First-principles data

| crystal | symmetry | system | functional | remark | atomic volume [A^3/atom] | measured |
|---|---|---|---|---|---|---|
| Sr3SiSe | Imma | - | r²SCAN | - | 37 | - |
| Nb2Pd3Pt3 | Pmmm | - | HSE06 | - | 15 | - |
| AgAuZnSiS4 | I-4 | - | r²SCAN | - | 21 | - |
| LaNi9Si2 | I41/amd | - | PBE | - | 13 | - |
| Mo2WRu4Co | C2/m | - | r²SCAN | - | 14 | - |
| Pt7Pd | Fm-3m | at 3 GPa | PET-OMat-S (machine-learned potential) | - | 15 | - |
| In4PSb3 | R3m | [0001] axis strained uniaxially by -2.25% | r²SCAN | - | 32 | - |
| Ca2Bi2S7 | Imma | - | GAM | - | 26 | - |
| Cd5S4Se | I4/m | [001] axis strained uniaxially by +1% | MACE-MPA-0 (machine-learned potential) | - | 22 | - |
| HfPt6Ag | Cmmm | P4/mmm order | MACE-MPA-0 (machine-learned potential) | - | 16 | - |
| Nb2W3Ni | C2 | at 8 GPa | HSE06 | - | 15 | - |
| AlBSb2 | R3m | - | PET-MAD-S 1.6 (machine-learned potential) | - | 24 | - |
| CuAlSnSe4 | Imma | - | r²SCAN | - | 22 | - |
| Co3RuAg6Cu6 | Pm | [100] axis strained uniaxially by -0.5% | r²SCAN | doubtful | 14 | - |
| SnC | P-6m2 | - | r²SCAN | - | 14 | - |
| LiNbO3-type ZnSnO3 | - | [1-100] axis strained uniaxially by +2.4% | HSE06 | - | 11 | - |
| NiAu2 | Cmmm | Amm2 order | PBEsol | doubtful: it relaxed to a cell whose proportions differ from the given one's by over 8% | 15 | - |
| Rh5Ge | C2/m | +1.5% (001) biaxial strain | MACE-MPA-0 (machine-learned potential) | - | 14 | - |
| Ni3Te2 | Cmcm | - | BEEF-vdW | - | 17 | Ni3Te2 (P21/m): volume 17.41 Å³/atom (diffraction) |
| Ti2RuNi2Si5 | I4mm | I4mm order with 69% unlike pairs | r2SCAN+rVV10 | - | 13 | - |
| ZrTiVN3 | P3m1 | - | r²SCAN | - | 10 | - |
| KAgCdS2 | P2/c | - | PET-OMAD-S (machine-learned potential) | - | 26 | - |
| Mn2AlB2 MAB phase | - | [001] axis strained uniaxially by -2% | CHGNet 0.3.0 (machine-learned potential) | - | 9 | unstrained Mn2AlB2 (Cmmm): volume 9.35 Å³/atom (diffraction) |
| SnPt3S4Se4 | P3m1 | at 0.5 GPa | rev-vdW-DF2 | - | 20 | - |